Simulation summary

HSE06 hybrid DFT gives TaNbWMo intermetallic (space group P4mm) (remark: doubtful: it includes the strain energy of another functional's geometry) an E$_f$ of -0.1 eV/atom.
r2SCAN+rVV10 gives Cu at the Zn position (Cu$_{\mathrm{Zn}}$) in Hf$_3$Pd$_3$Zn$_2$ intermetallic (space group P6$_3$/mcm) (1 in every 8 substituted) a substitution energy of 0.6 eV.
DFT (PBEsol) predicts that Bi at the Mg position (Bi$_{\mathrm{Mg}}$) in magnesium copper aluminum selenide (Mg$_2$CuAlSe$_4$) (space group I$\bar{4}$2m) (1 in every 8 substituted) has a net spin magnetization integrated over the cell of 0.925 μ_B and a largest on-site spin moment of 0.211 μ_B.
r2SCAN+D3(BJ)-ATM predicts that neutral Rh on the La site (Rh$_{\mathrm{La}}$) in LaRhGa intermetallic (space group P4/nmm) (pure-element reservoirs, 24-atom supercell) has an E$_{form}$ of 2.5 eV.
HSE06 hybrid DFT gives Zn at the Cu position (Zn$_{\mathrm{Cu}}$) in magnesium copper fluoride (MgCu$_2$F$_8$) (space group I422) (1 in every 8 substituted) a computed largest gap near E$_F$ of 2.163 eV, a computed energy of the lowest unoccupied state relative to the highest occupied state of 2.163 eV, a net spin magnetization integrated over the cell of 1 μ_B and a largest on-site spin moment of 0.301 μ_B.
MS0 gives the (10$\bar{1}$1) surface plane of Ca$_4$Ga$_2$Al intermetallic (space group R$\bar{3}$m) (8.7 Å thin film) a computed bandgap of 0.0 eV.
PBEsol+DMFT predicts that Fe substituting for Mn (12-fold site) in Mn2Ge (space group I4/mmm) (12.5% Fe) has a maximum long-time d-shell magnetic moment in the paramagnetic phase of 2.201 μ_B and a max. instantaneous d moment of 2.798 μ_B.
r2SCAN meta-GGA predicts that PdCuAsO (space group P4/nmm) has a V/N of 17 Å³ per atom.
DFT (PBEsol) gives a neutral Rb interstitial (Rb$_{\mathrm{i}}$) in rubidium calcium chloride (space group R3c) (pure-element reservoirs, 30-atom supercell) an E$_{form}$ of 1.7 eV.
HSE06 hybrid DFT predicts that a neutral Y-on-Al antisite in Y2ZnAl (space group P4/mmm) (32-atom cell) has a density of electronic states g(E) within roughly 0.4 eV on either side of the Fermi level of 0.604 states/eV per atom.
r2SCAN meta-GGA predicts that Pb substituting for Ge in alpha-GeTe (space group R3m) (1 in 27) has a substitution energy of -0.7 eV.
rVV10 gives the (11$\bar{2}$0) surface plane of cesium potassium iodide (Cs$_2$KI$_3$) (space group P$\bar{3}$m1) (10.5 Å thin film) a computed bandgap of 3.2 eV.
PET-MAD-S 1.6 (machine-learned potential) gives P at the Bi position (P$_{\mathrm{Bi}}$) in Pd$_5$ZnBi intermetallic (space group P4/mmm) (1 in every 4 substituted) a substitution energy of -0.4 eV.
r2SCAN+D4 gives As at the Te position (As$_{\mathrm{Te}}$) in Mg$_2$Cd$_2$Se$_3$Te (space group R3m) (1 in every 4 substituted) (remark: doubtful: the moment doesn't fit the electron count, so bands are partly filled on this k-mesh) a net spin magnetization integrated over the cell of 0.556 μ_B and a largest on-site spin moment of 0.172 μ_B.
r2SCAN+rVV10 gives Ni$_3$Cu$_4$ intermetallic (space group I4/mmm) a density of electronic states g(E) within roughly 0.4 eV on either side of the Fermi level of 0.765 states/eV per atom, a spin polarisation in the vicinity of the Fermi level of -37.85 % and a largest on-site spin moment of 0.676 μ_B.
HSE06 hybrid DFT gives neutral S on the Cu site (S$_{\mathrm{Cu}}$) in magnesium copper tin sulfide (MgCuSnS$_4$) (space group Imma) (28 atoms/cell) (remark: doubtful: the cell, or its vacuum, may be too small for this result) a density of electronic states g(E) within roughly 0.4 eV on either side of the Fermi level of 0.325 states/eV per atom.
ωB97X gives a neutral vacancy on the O sublattice (V$_{\mathrm{O}}$) (site 3 of 4) in cadmium zinc oxide (CdZn$_6$O$_7$) (space group Imm2) (28 atoms/cell) a computed largest gap near E$_F$ of 6.564 eV and a computed energy of the lowest unoccupied state relative to the highest occupied state of 6.564 eV.
DFT (PBEsol) predicts that an ordered ZnS$_{0.8}$Te$_{0.2}$(100) slab (space group I$\bar{4}$) (13.0 Å thin film) has a γ$_{surf}$ of 0.9 J/m^2.
r2SCAN meta-GGA predicts that Rh at the Pt position (Rh$_{\mathrm{Pt}}$) in strontium zinc platinum oxide (Sr$_3$ZnPtO$_6$) (space group R$\bar{3}$c) (1 in every 4 substituted) has an a-axis length of 9.607 angstrom, a c of 11.20 angstrom, an average distance from the dopant site to its 6 nearest neighbors of 2.014 angstrom and a relative change in mean atomic volume of -0.272 %.
PET-MAD-S 1.6 (machine-learned potential) gives Hf7ZrC3N5 (space group P3m1) a shear modulus (VRH average) of 150.2 GPa, an E$_{Hill}$ of 368.4 GPa, an elastic tensor component C$_{11}$ of 445.3 GPa, an elastic tensor component C$_{12}$ of 100.4 GPa, an elastic tensor component C$_{13}$ of 103.2 GPa and an elastic tensor component C$_{33}$ of 522.8 GPa.
MS0 predicts that an ultrathin sheet of ordered GaTe$_{0.5}$Se$_{0.5}$ (space group C2/m) (1L) has an EA of 3.9 eV.
r2SCAN+D3(BJ)-ATM predicts that a neutral Ti vacancy (next to 3 Cu and 5 Ru) in Ti2Ta2Ru3Cu (space group R3m) (32-atom cell, from the pure elements) (remark: doubtful) has an E$_{form}$ of 2.3 eV.
HSE06 hybrid DFT predicts that As substituting for Cd in Ag2CdSiS4 (space group Pmn21) (1 in 4) has a computed largest gap near E$_F$ of 1.357 eV, a computed energy of the lowest unoccupied state relative to the highest occupied state of 1.357 eV, a net spin magnetization integrated over the cell of 1 μ_B and a largest on-site spin moment of 0.380 μ_B. Measurements on undoped Ag2CdSiS4 (Pmn21) find a band gap of 2.56 eV (powder, diffuse reflectance).
PBEsol+DMFT gives CoNiCu$_2$ intermetallic (space group P3m1) a maximum long-time d-shell magnetic moment in the paramagnetic phase of 0.941 μ_B and a max. instantaneous d moment of 1.636 μ_B.
DFT (PBEsol) gives a B2 uranium antimonide(110) slab (10.4 Å thin film) a density of electronic states g(E) within roughly 0.2 eV on either side of the Fermi level of 2.830 states/eV per atom, a spin polarisation in the vicinity of the Fermi level of 84.70 % and a largest on-site spin moment of 2.485 μ_B.
DFT (PBEsol) gives a (100)-oriented film of Fe$_4$Pd$_4$Ni$_5$ intermetallic (roughly 9 angstroms thick, using the ordered phase's crystallographic axes, outermost iron atoms replaced by cobalt) a density of electronic states g(E) within roughly 0.2 eV on either side of the Fermi level of 1.110 states/eV per atom, a spin polarisation in the vicinity of the Fermi level of -73.12 % and a largest on-site spin moment of 3.155 μ_B.
DFT (PBEsol) gives RbAg3Br6 (space group P1) a bulk modulus B$_0$ of 14 GPa.
r2SCAN meta-GGA gives Pt8Te (space group I4/mmm) an a-axis length of 8.507 angstrom, a c of 3.974 angstrom, a crystallographic density D$_x$ of 19.50 g/cm³, an avg. NN distance r$_{NN}$ of 2.805 angstrom and a shortest nearest-neighbor distance of 2.793 angstrom.
r2SCAN meta-GGA predicts that the (010) surface plane of iridium boride (Ir$_3$B$_2$) (space group Fdd2) (12.0 Å thin film) has an avg. NN distance r$_{NN}$ of 2.095 angstrom, a height difference between the highest and lowest nuclei in the film of 10.90 angstrom and a shortest nearest-neighbor distance of 2.035 angstrom.
HISS predicts that Pd19PtAl8 (space group C2) has a density of electronic states g(E) within roughly 0.4 eV on either side of the Fermi level of 0.241 states/eV per atom.
TPSS gives Pb at the Sb position (Pb$_{\mathrm{Sb}}$) (site 2 of 4) in a sheet of ordered Sb$_2$Se$_{1.5}$Te$_{1.5}$ (1 in every 8 substituted) (remark: doubtful: the moment doesn't fit the electron count, so bands are partly filled on this k-mesh) a computed largest gap near E$_F$ of 0.535 eV and a computed energy of the lowest unoccupied state relative to the highest occupied state of 0.000 eV.
SG4 predicts that the (100) surface plane of Ba$_3$Sr$_2$Ca intermetallic (space group Cmmm) (16.6 Å thin film) (remark: doubtful: it includes the strain energy of another functional's geometry) has a γ$_{surf}$ of 0.4 J/m^2.